Computed values

Sn$_2$Pb$_2$SeTe$_3$ (space group R3m, #160) (-1% equibiaxial strain in (0001)) was studied in DFT-PBEsol, where its average volume per atom equals 31 Å³/atom.
In experiments on unstrained Si (Cmcm), the band gap is 1.29 eV (powder, optical absorption edge). Within DFT-HSE06, open-framework Si (Si24) (+1.6% axial strain along [010] at fixed cross-section) is found to have a calculated energy band gap of 1.1 eV.
Within DFT-HSE06, NbLaBa$_2$O$_6$ (space group R$\bar{3}$, #148) is found to have a calculated energy band gap of 4.7 eV.
Ti3Mg2 (space group R-3m) (-2.4% biaxial strain in the (0001) plane) was studied in DFT-r2SCAN, where its strain perpendicular to the (0001) plane equals 1.971 %.
Within WC, LuTi2Al2Ga2 (space group Imm2) is found to have an electronic DOS in a window of about ±0.4 eV centered on the Fermi energy of 0.852 states/eV per atom.
PbSrBa$_2$TeS$_3$ (space group Pm, #6) was studied in PET-MAD-S 1.6 (machine-learned potential), where its polycrystalline transverse sound velocity equals 2.106 km/s and its Θ$_D$ (elastic) equals 218.4 K.
Within DFT-HSE06, Sn$_7$C (space group Cm, #8) is found to have an electronic DOS in a window of about ±0.2 eV centered on the Fermi energy of 0.204 states/eV per atom.
Al$_4$N$_3$P (space group P3m1, #156) (3 GPa) was studied in r²SCAN+SOC, where its calculated energy band gap equals 0.0 eV.
In experiments on ZnSe (F-43m), the highest zone-centre phonon is 205 cm⁻¹ (zinc blende, powder, 300 K, Raman scattering). zinc-blende ZnSe (space group F$\bar{4}$3m, #216) was studied in DFT-HSE06 (remark: without LO-TO splitting), where its ω$_{max}$(Γ) equals 202 cm⁻¹.
PdNb2S4Te2 (space group C2/m) was studied in r²SCAN+D3(BJ), where its E$_f$ equals -0.9 eV/atom.
Within DFT-r2SCAN, BaGaAlSe4 (space group P4/nbm) (remark: doubtful) is found to have an orientationally averaged effective hole mass (harmonic average) of 0.658 m_e.
Within DFT-PBEsol, Bi$_3$AuCu$_2$Ba$_6$ (space group Immm, #71) is found to have a wavenumber of the lowest-lying optical phonon at the Brillouin zone centre (negative if imaginary) of 27.49 cm⁻¹.
WMo2Pt (space group Ama2) (on the lattice of TiMo2Pt) was studied in OFR2, where its electronic DOS in a window of about ±0.2 eV centered on the Fermi energy equals 0.937 states/eV per atom.
Within DFT-PBEsol, Cd$_2$Pb$_2$S$_3$Se (space group R$\bar{3}$m, #166) (shear strain of +3.6% between the [1$\bar{1}$00] and [0001] directions) is found to have a wavenumber of the lowest-lying optical phonon at the Brillouin zone centre (negative if imaginary) of 44.75 cm⁻¹.
CoRuHfSc (space group F$\bar{4}$3m, #216) was studied in MACE-MPA-0 (machine-learned potential), where its wavenumber of the lowest-lying optical phonon at the Brillouin zone centre (negative if imaginary) equals 143.9 cm⁻¹.
Within DFT-PBEsol, TlPbNaBr$_6$ (space group P312, #149) is found to have a C13 of 10.22 GPa, a C33 of 18.09 GPa, a C44 of 4.30 GPa, a Poisson's ratio (Voigt–Reuss–Hill average) of 0.359, a longitudinal wave velocity of the polycrystalline aggregate of 2.062 km/s and a polycrystalline transverse sound velocity of 0.967 km/s.